DFT results

- Ti5Si3 [P6_3/mcm]: r²SCAN volume 15 Å³/atom; vs expt.: volume 15.57 Å³/atom (diffraction)
- HfTaSe4 [P3m1]: r²SCAN+rVV10 volume 24 Å³/atom
- Na2Sr6Ni [Fm-3m]: r²SCAN volume 47 Å³/atom
- ZrGe2 [Cmcm]: r²SCAN volume 18 Å³/atom; vs expt.: volume 17.78 Å³/atom (diffraction)